1. ordered SrHf0.5Zr0.5O3 in P2_1/c, +1.6% (001) biaxial strain: r2SCAN meta-GGA calculated min. direct gap 4.262 eV
2. ordered CdS0.5Se0.5 in P3m1: HSE06 hybrid DFT calculated min. direct gap 1.736 eV
3. Ca3AsSb in Pm-3m, +2.4% axial strain along [110] at fixed cross-section: PBE0 calculated min. direct gap 1.518 eV
4. ordered PbTi0.5Zr0.5O3 in I4mm: HSE06 hybrid DFT calculated min. direct gap 3.810 eV
5. KCuZrS3 in Cmcm, +2% (100) biaxial strain: B3LYP calculated min. direct gap 1.808 eV; vs experimental value: unstrained KCuZrS3 (Cmcm): band gap 1.4 eV (powder, diffuse reflectance)
6. Pd3PtSe4S4 in P-1, -1.5% biaxial strain in the (001) plane: HSE06 hybrid DFT calculated min. direct gap 1.672 eV
7. ordered InAl0.5Ga0.5O3 in R3, -2% (0001) biaxial strain: HSE06@PBE calculated min. direct gap 3.978 eV
8. Ba2ZnO3 in C2/c: r2SCAN meta-GGA calculated min. direct gap 3.546 eV
9. alpha-beryllium oxide, +0.5% (0001) biaxial strain: DFT (PBEsol) calculated min. direct gap 7.361 eV; vs experimental value: unstrained BeO (P63mc): band gap 10.4 eV
10. ordered Ge0.5Si2.5N4 in Pm, uniaxial strain ∥ [001]: -1.5%: DFT (PBE) calculated min. direct gap 4.150 eV
11. rutile-type zirconia: GW (G0W0@LDA) calculated min. direct gap 5.344 eV; vs experimental value: ZrO2 (monoclinic, P21/c): smallest direct gap 5.3 eV (electron energy loss spectroscopy)
12. RbLiPb2Cl6 in P4/mmm: HSE06@PBE calculated min. direct gap 2.233 eV